Simulation summary

With DFT-PBE, we obtain for ordered Hg₀.₂₅Zn₀.₇₅S in P3m1, #156 (+1.5% (0001) biaxial strain, out-of-plane dimension fixed) a lowest optical phonon frequency at Γ (imaginary shown as negative) of 32.62 cm⁻¹.

Calculations on Bi1 Nb1 O6 Pb2 in Pmm2, #25 (at p = 6 GPa) with HSE06@PBE yield a calculated minimum direct energy gap of 1.879 eV.

Calculations on Ba1 Br2 F2 Pb1 in R-3m, #166 with DFT-PBE yield a density of 4.963 g/cc, an average nearest-neighbor distance ⟨dNN⟩ of 2.901 Å, a unit cell dimension a of 4.391 Å, a c-axis lattice parameter of 32.61 Å and a mean distance between the bromine site and the 7 closest atoms of 3.482 Å.

With PBE+U, we obtain for Cs2 F5 K1 Ni1 in P4/mbm, #127 a mean atomic volume of 22.8 Å3/atom.

With TPSS, we obtain for Cr1 I2 in P2₁, #4 a magnetic moment per atom of 0.00 μB per atom.

With PET-OMAD-S (machine-learned potential), we obtain for Rb4Cd2CS2 in P4/mmm (at 1.5 GPa) a mean atomic volume of 26.7 Å3/atom.

With DFT-PBEsol, we obtain for Mn2 O7 Y2 in Fd-3m, #227 (biaxial ε∥ = +2%, (110) plane) (remark: doubtful) an effective mass of electrons of 1.08 mₑ.

With HSE06@PBE, we obtain for ordered Mg₀.₅Cd₀.₅SnO₃ in R3, #146 (+4.5% axial strain along [0001] at fixed cross-section) a calculated band gap of 3.20 eV.

Calculations on As1 Bi1 Se1 Te2 in R3m, #160 with DFT (LDA) yield a mean atomic volume of 27.7 Å3/atom.

With DFT (LDA), we obtain for ordered Ga₀.₅Al₀.₅Se₀.₇₅S₀.₂₅ in P3m1, #156 (at p = 6 GPa) a mean atomic volume of 20.4 Å3/atom.

With rVV10, we obtain for Pb2FeTaO6 in Pmm2 (remark: not the ground state) an E_form of -1.95 eV/atom.

Calculations on ordered ZnS₀.₁Se₀.₈Te₀.₁ in Cm, #8 (biaxial ε∥ = -2%, (001) plane) with DFT-PBEsol yield a mean atomic volume of 22.0 Å3/atom.

Calculations on Hf2ZrVSe8 in P-3m1 with PBE+rVV10L (remark: doubtful: it includes the strain energy of another functional's geometry) yield an E_form of -1.13 eV/atom.

With r2SCAN+D3(BJ), we obtain for Al1 B5 N5 P1 in P3m1, #156 a mean atomic volume of 10.0 Å3/atom.

Calculations on an isolated sheet of Ge1 Sb2 Te4 (both in-plane lattice constants changed by +1%) with DFT-PBE (remark: doubtful) yield an E_vac − E_VBM of 4.62 eV.

With DFT (r2SCAN), we obtain for La1 Lu1 O3 in P3m1, #156 a directional harmonic mean hole mass ⟨1/mh*⟩⁻¹ of 1.230 mₑ, an elastic stiffness c11 of 221.3 GPa, an elastic stiffness c12 of 152.4 GPa, an elastic stiffness c13 of 91.66 GPa and an elastic stiffness c33 of 162.9 GPa.

Calculations on ordered In₀.₇₅Ga₀.₂₅Se₀.₅S₀.₅ in P3m1, #156 (biaxial ε∥ = -3%, (0001) plane) with PET-MAD-S 1.6+D3(BJ) (machine-learned potential) yield a strain energy Es of 16.23 meV per atom and a mean in-plane stress σ∥ (positive = tensile) of -3.481 GPa.

With MACE-MPA-0 (machine-learned potential), we obtain for Pd1 Sn1 Zr1 in F-43m, #216 (biaxial ε∥ = +1.5%, (111) plane) (remark: without LO-TO splitting) a highest Γ-point phonon frequency of 172 cm⁻¹.

Calculations on Mo1 P1 in P-6m2, #187 (+0.8% strain applied along the [0001] axis) with DFT-PBE yield a DOS within ~0.2 eV of EF of 0.402 states/eV per atom, a mean magnitude of the group velocity on the Fermi surface of 6.070 10⁵ m/s, a strain energy Es of 1.059 meV per atom and a stress along the uniaxial loading direction (positive for tension) of 3.042 GPa.

In experiments on unstrained Cs2O (R-3m), the band gap is 2.0 eV (approximate). With r2SCAN+D3(BJ), we obtain for anti-CdCl2-type Cs₂O in R-3m, #166 (+2.4% (0001) biaxial strain, out-of-plane dimension fixed) a calculated band gap of 1.33 eV.

With DFT (LDA), we obtain for antiperovskite Ca₃NSb (in the Ca₃NBi lattice) a directional harmonic mean hole mass ⟨1/mh*⟩⁻¹ of 0.139 mₑ, a G_Hill of 53.60 GPa, a VRH Young's modulus of 124.8 GPa, an elastic stiffness c11 of 135.9 GPa and an elastic stiffness c12 of 24.92 GPa.

Calculations on S2 Zr1 in P-3m1, #164 with vdW-DF-cx yield a calculated minimum direct energy gap of 1.363 eV.

Measurements on LiTaO3 (rhombohedral, R3c) find a formation enthalpy of -1416 kJ/mol (powder, 298 K, oxide melt solution calorimetry with thermochemical cycle). Calculations on paraelectric LiTaO₃ with SevenNet-0+D3(BJ) (machine-learned potential) yield an E_form of -2.78 eV/atom.

As measured, SrZrO3 (Pnma) has a formation enthalpy of -1767.3 kJ/mol (298 K). With DFT-PBE, we obtain for tetragonal SrZrO3 in I4/mcm an E_form of -3.31 eV/atom.

With optB88-vdW, we obtain for HfWN2 in P-6m2 (+1.5% biaxial strain in the (0001) plane) a DOS within ~0.2 eV of EF of 0.339 states/eV per atom, a mean magnitude of the group velocity on the Fermi surface of 2.746 10⁵ m/s, a strain energy Es of 8.822 meV per atom and a mean in-plane stress σ∥ (positive = tensile) of 8.019 GPa.

With DFT (r2SCAN), we obtain for ordered Ba₀.₅Ca₀.₅SnO₃ in P4/mmm, #123 (remark: doubtful: it includes the strain energy of another functional's geometry) an E_form of -2.45 eV/atom.

With DFT (LDA), we obtain for Pt1 W1 in P4/nmm, #129 an E_form of -0.22 eV/atom.

Calculations on Ge2 Si1 Sn3 in Cm, #8 with DFT (r2SCAN) yield a mean atomic volume of 28.1 Å3/atom.

With TPSS, we obtain for Al2 As1 In1 N2 in P3m1, #156 a calculated band gap of 0.00 eV.

Calculations on P1 Ta1 in P-6m2, #187 (at p = 2.5 GPa) with DFT-PBEsol yield a mean atomic volume of 15.4 Å3/atom.

With DFT-PBE, we obtain for tetragonal BaTiO3 in P4mm (+1.6% uniaxial strain along [001]) a strain energy Es of 0.352 meV per atom and a stress along the uniaxial loading direction (positive for tension) of 0.699 GPa.

Calculations on S2 Se4 Sn3 in R3, #146 with PBE+D3(BJ) yield a mean atomic volume of 24.6 Å3/atom.